In4P3Te [Pm-3m] by DFT (PBEsol) → V/N 22.5 Å³ per atom
NbRhPtPd [I-4m2], with the lattice vectors of NbRhPtCu by DFT (r2SCAN) → ρ_ab (phonon-limited, 300 K) 18.81 micro-ohm cm, ρ_ph(300 K) along c 14.14 micro-ohm cm, λ_ep 0.323, 300 K electron mean free path 8.050 nm
Sr2PtCuAs2 [P-6m2] by hybrid DFT (HSE06) (remark: without LO-TO splitting) → highest phonon wavenumber at q = 0 (without LO–TO splitting) 226 1/cm
Ti2Ni [I4/mmm] by DFT (r2SCAN) → N(E) within ~0.2 eV of E_F 0.703 states/eV per atom, average electron speed at the Fermi level 3.726 10⁵ m/s, direction-averaged ω_p 4.509 eV, intraband plasma energy for polarisation parallel to the basal plane 4.747 eV, intraband plasma frequency ω_p (E ∥ c) 3.991 eV, direction-averaged ρλ 10.17 10⁻¹⁶ Ω m²
Sc2N [P63mc], +3.6% biaxial strain parallel to (11-20) by hybrid DFT (HSE06) → lowest optical-branch frequency at the BZ center (negative for an imaginary mode) 51.35 1/cm
AgZrPd2 [P4/mmm] by SevenNet-l3i5 (machine-learned potential) → VRH shear modulus G 22.27 GPa, polycrystalline Young's modulus (Hill) 63.25 GPa, stiffness matrix element C11 155.5 GPa, stiffness matrix element C12 147.7 GPa, stiffness matrix element C13 110.0 GPa, stiffness matrix element C33 150.2 GPa
Ti2PtPdIn2 [P-6m2] by MACE-MPA-0 (machine-learned potential) → V/N 17.5 Å³ per atom
CaMg2Hg2 [I4/mmm] by hybrid DFT (HSE06) → V/N 25.3 Å³ per atom
ordered Sn2.5Ge0.5Si2C [Cm], +2% biaxial strain parallel to (001) by DFT (r2SCAN) (remark: without LO-TO splitting) → highest phonon wavenumber at q = 0 (without LO–TO splitting) 759 1/cm
Ba3Lu2Se6 [I4/mmm] by MACE-MPA-0 (machine-learned potential) → VRH shear modulus G 10.48 GPa, polycrystalline Young's modulus (Hill) 28.99 GPa, stiffness matrix element C11 55.09 GPa, stiffness matrix element C12 46.36 GPa, stiffness matrix element C13 23.47 GPa, stiffness matrix element C33 72.97 GPa
ordered Hg0.5Cd0.5Se [R3m] by DFT (PBEsol) → V/N 28.5 Å³ per atom
Si4C3Ge [I-42m] by hybrid DFT (HSE06) → computed minimum direct band gap 0.853 eV
ordered Mg0.2Zn0.8Se0.2Te0.8 [R3m], pressurized to 2 GPa by DFT (PBEsol) (remark: without LO-TO splitting) → highest phonon wavenumber at q = 0 (without LO–TO splitting) 310 1/cm
Sc2AlN3 [P-3m1] by WC → computed minimum direct band gap 1.773 eV
lanthanum aluminate (LaAlO3) [Imma], with the lattice vectors of YAlO3 by r2SCAN+D3(BJ)-ATM → relative permittivity ε_r (electronic contribution, averaged over directions) 4.453, long-wavelength index of refraction (isotropic average) 2.110; vs expt.: unstrained LaAlO3 (R-3c): refractive index = 2 (at 1240 nm, spectroscopic ellipsometry); unstrained LaAlO3 (phase not stated): electronic permittivity = 4
AgF2H [P63/mmc], [1-100], [0001] shear strain component = +3% by DFT (r2SCAN) (remark: without LO-TO splitting) → highest phonon wavenumber at q = 0 (without LO–TO splitting) 2020 1/cm
Zr2Se [P63/mmc] by GFN1-xTB (tight binding) (remark: doubtful: it relaxed to a cell whose proportions differ from the given one's by over 8%) → V/N 26.8 Å³ per atom; vs expt.: Zr2Se (Pnnm): volume = 19.91 Å³/atom (diffraction)
Ag2HgSnSSe3 [Cm] by DFT (PBEsol) → lowest optical-branch frequency at the BZ center (negative for an imaginary mode) 21.24 1/cm
ordered Rb0.5K0.5LiSe [P4mm], under biaxial strain of +3% in the (110) plane, other dimensions fixed by DFT (r2SCAN) (remark: without LO-TO splitting) → highest phonon wavenumber at q = 0 (without LO–TO splitting) 351 1/cm
Nb9Fe2Ru [C2/m] by LDA (VWN) → N(E) within ~0.4 eV of E_F 0.837 states/eV per atom
Nb4Ti2Mo3 [P-3m1] by hybrid DFT (HSE06) → N(E) within ~0.2 eV of E_F 0.991 states/eV per atom
SrAg2PbS4 [I-42m], under uniaxial strain of +1.5% in the [100] direction, other dimensions fixed by PET-MAD-S 1.6 (machine-learned potential) → strain energy 1.905 meV per atom, axial stress under uniaxial loading (tensile positive) 1.693 GPa
r-BN [R3m], -1% uniaxial strain along [11-20] by GFN1-xTB (tight binding) → computed bandgap energy 4.04 eV; vs expt.: unstrained BN (3-layer polytype, R3m): optical gap = 5.95 eV (8 K, micro-photoluminescence)
CaZnGe [P63mc], at 0.5 GPa by DFT (LDA) → N(E) within ~0.2 eV of E_F 0.093 states/eV per atom
MgInZr8Au2 [I4/mmm] by MACE-MPA-0 (machine-learned potential) → stiffness matrix element C44 58.52 GPa, VRH Poisson's ratio 0.332, longitudinal acoustic velocity (polycrystalline average) 4.150 km/s, polycrystalline transverse sound velocity 2.082 km/s, Debye temperature derived from elastic moduli 248.1 K
YScCu2Ge2 [P3m1], with the lattice vectors of YScAu2Ge2 by SCAN → N(E) within ~0.2 eV of E_F 0.175 states/eV per atom
Zr3Ti3Zn2Si [P-62m] by WC → N(E) within ~0.2 eV of E_F 1.493 states/eV per atom
Pt5Cd [C2/m], with the lattice vectors of Pt5Zn by DFT (r2SCAN) (remark: without LO-TO splitting) → highest phonon wavenumber at q = 0 (without LO–TO splitting) 225 1/cm
LiZrNO [P-6m2] by RPA@r2SCAN → ΔH_f -2.17 eV per atom
CdBe2Zn2Se5 [R3m] by DFT (r2SCAN) → calculated density 5.046 g/cc, average nearest-neighbor distance ⟨d_NN⟩ 2.341 Å, unit cell dimension a 3.916 Å, c 48.78 Å, mean distance between the beryllium site and the 4 closest atoms 2.320 Å
ZrTiSnS6 [P3m1], -1% uniaxial deformation along [11-20] by rVV10 (remark: doubtful: the cells may differ in a second way, such as a distortion that only some of them made, so their differences needn't come from the stated change) → strain energy 0.607 meV per atom
SrYAgSe3 [Cmcm] by HISS+SOC → computed minimum direct band gap 2.706 eV